Computed values

Compound; Symmetry; System; expt.; Theory; Remark; Result
MoS2Se2Sn; P-6m2; -; -; r2SCAN+rVV10; -; volume per atom 22 A^3/atom
Ag2HfTi; P4mm; -; -; r2SCAN; -; lowest zone-center optical phonon frequency (negative if imaginary) 119.7 cm^-1
AlAs2In3PSb; Cm; -; -; LDA; -; lowest zone-center optical phonon frequency (negative if imaginary) 35.82 cm^-1
hcp barium; -; -; Ba (Im-3m): volume = 63.44 Å³/atom (300 K, diffraction); r2SCAN; -; volume per atom 66 A^3/atom
Ag4BNi2Ti2; I4/mmm; -; -; HSE06; -; computed bandgap 0.0 eV
VZr; P4/nmm; -; -; HSE06; -; formation enthalpy 0.1 eV/atom
AlGaPSb; P-4m2; -; -; PBEsol; -; "C13 48.58 GPa; C33 101.9 GPa; C44 45.91 GPa; Hill-averaged Poisson ratio 0.263; H_V (empirical estimate) 5.643 GPa; longitudinal sound speed in the polycrystalline material 5.222 km s⁻¹"
antimony pentoxide; Fdd2; (001) plane strained biaxially by -1%; unstrained Sb2O5 (phase not stated): refractive index = 2 (mean index); r2SCAN+D3(BJ)-ATM; -; "average high-frequency dielectric constant 3.866; mean long-wavelength refractive index 1.966"
BeCa2N2; I4/mmm; -; -; AFQMC; -; cohesion energy 4.438 eV/atom
CoMoN2; P63/mmc; -; -; HSE06; -; maximum local spin moment 2.621 μB
NiPt; R-3m; +1% (11-20) biaxial strain, out-of-plane dimension fixed; unstrained NiPt (disordered, Fm-3m): saturation moment per atom = 0.25 μB (disordered, vibrating sample magnetometer); optB86b-vdW; -; magnetic moment 0.5 μ_B/atom
Ba3S4Sr; R-3m; -; -; r2SCAN; -; volume per atom 32 A^3/atom
ZrTiW4; F-43m; -; -; PBEsol; -; "N(E) within ~0.2 eV of E_F 0.453 states/eV per atom; directionally averaged bare plasma frequency 4.646 eV; direction-averaged ρλ 14.59 10⁻¹⁶ Ω m²"
CdSe3TeZn3; Pm; -; -; PBEsol; -; volume per atom 25 A^3/atom
anosovite-type tantalum(V) nitride; -; -; -; HLE16; -; "average high-frequency dielectric constant 11.22; mean long-wavelength refractive index 3.350"
Ag2BaP2Sr; P-3m1; -; -; PET-MAD-S 1.6 (machine-learned potential); -; lowest zone-center optical phonon frequency (negative if imaginary) 75.48 cm^-1
Fe2NiSn; F-43m; -; -; PBEsol; -; compression modulus 171 GPa
SrYNO; P4/mmm; on the lattice of CaYNO; -; TM; doubtful: the gap is so narrow that the bands may be crossed or inverted; computed minimum direct band gap 0.190 eV
S7Se3Sn3Zr2; P3m1; -; -; r2SCAN+D3(BJ); -; lowest zone-center optical phonon frequency (negative if imaginary) 14.80 cm^-1
BeBr5CsMg; P1; -; -; HSE06; -; volume per atom 36 A^3/atom
La2AgAuIn2Ga4; C2; +0.8% biaxial strain in the (001) plane; -; PBEsol; -; "N(E) within ~0.2 eV of E_F 0.297 states/eV per atom; total energy per atom referenced to zero strain 1.395 meV per atom; average in-plane stress (tensile positive) 1.175 GPa"
C4CrSi2Ti; P3m1; -; -; BLYP; -; volume per atom 12 A^3/atom
InGe2Te3; P-3m1; on the lattice of InSn2Te3; -; mBEEF; -; computed bandgap 0.0 eV
Zn2Cd2SeS3; P1; -; -; GLLB-SC; -; hole eff. mass (directional harmonic avg.) 0.471 m_0